Formula, Symmetry, System, expt., Method, Remark, Result
ZnSe (zinc selenide), -, -, formation enthalpy -168 kJ/mol (cubic), PW91, -, formation energy -0.73 eV/atom
AuAgCd2 intermetallic, "Fm-3m, no. 225", -, volume 18.35 Å³/atom (diffraction), LDA, -, volume 17.5 Å³/atom
TiVC2 (titanium vanadium carbide), "P4/mmm, no. 123", -, -, GGA-PBEsol, -, elastic Debye temperature 982.9 K
YC6, Pm-3m, on the lattice of YB6, -, SCAN, -, density of states within about 0.2 eV of the Fermi level 0.290 states/eV per atom
CuAu3, Pm-3m, on the lattice of LiAu3, -, PET-OMAD-S (machine-learned potential), -, shear modulus (Hill average) 32.63 GPa; Young's modulus (Hill average) 91.25 GPa; elastic constant C11 181.2 GPa; elastic constant C12 133.2 GPa; elastic constant C44 40.07 GPa; Poisson's ratio (Hill average) 0.398
GaAlO3 (gallium aluminum oxide), "R3m, no. 160", -1% biaxial strain parallel to (0001), -, LDA, doubtful: it relaxed to a cell whose proportions differ from the given one's by over 8%, "hole mass (harmonic mean over directions) 0.779 m_e; energy relative to the unstrained cell 3.255 meV/atom; mean in-plane stress, positive in tension -4.720 GPa"
TaNb3Ru4Sb4 (tantalum niobium ruthenium antimonide), "P-43m, no. 215", -, -, WC, doubtful: it includes the strain energy of another functional's geometry, energy of mixing from TaRuSb and NbRuSb in the F-43m structure -1.024 meV/atom
CaAl2C2 (calcium aluminum carbide), "P-3m1, no. 164", -, -, TPSS, -, electron effective mass 0.38 m_e
PbSb2O6-type SrSb2O6, P-31m, -, -, GGA-PBEsol, -, lowest optical phonon at the zone centre (negative if imaginary) 125.1 cm⁻¹; mean lattice thermal conductivity at 300 K 8.796 W/(m K); lattice thermal conductivity across the c axis at 300 K 11.07 W/(m K); lattice thermal conductivity along the c axis at 300 K 4.253 W/(m K); mean lattice thermal conductivity at 300 K with a single isotope of each element 8.844 W/(m K)
SnSi5 (tin silicide), "I-4m2, no. 119", -1.5% biaxial strain parallel to (001), -, B3LYP, -, theoretical smallest direct gap 1.656 eV
gray antimony (Sb), -, under uniaxial strain of -0.5% in the [1-100] direction, -, r²SCAN, doubtful, density of states within about 0.2 eV of the Fermi level 0.083 states/eV per atom
rocksalt SnSe, "Fm-3m, no. 225", -, "SnSe (GeS-type orthorhombic (Phase I), Pnma): bulk modulus 39.8 GPa (powder, 300 K, EOS fit to synchrotron XRD P-V data)", LDA, -, bulk modulus 60 GPa
BaSiF6, "R-3m, no. 166", -, -, GGA-PBEsol, without LO-TO splitting, highest zone-center phonon 709 cm-1
NbSe (niobium selenide), "Pm-3m, no. 221", -, -, GGA-PBEsol, -, lowest optical phonon at the zone centre (negative if imaginary) -102.6 cm⁻¹
dolomite-type SrB2SnO6, "R-3, no. 148", -, -, GGA-PBEsol, -, lowest optical phonon at the zone centre (negative if imaginary) 117.0 cm⁻¹; mean lattice thermal conductivity at 300 K 7.241 W/(m K); lattice thermal conductivity across the c axis at 300 K 8.181 W/(m K); lattice thermal conductivity along the c axis at 300 K 5.360 W/(m K); mean lattice thermal conductivity at 300 K with a single isotope of each element 7.329 W/(m K)
Si, -, -, "shear modulus 68.1 GPa (Voigt average of single-crystal constants), Young's modulus 162 GPa, C11 166 GPa (single crystal, 300 K), C12 64 GPa (cubic, single crystal, 298 K, adiabatic), C44 79.62 GPa (cubic, single crystal, 298 K)", GGA-PBEsol, -, shear modulus (Hill average) 61.62 GPa; Young's modulus (Hill average) 151.7 GPa; elastic constant C11 156.7 GPa; elastic constant C12 62.41 GPa; elastic constant C44 73.70 GPa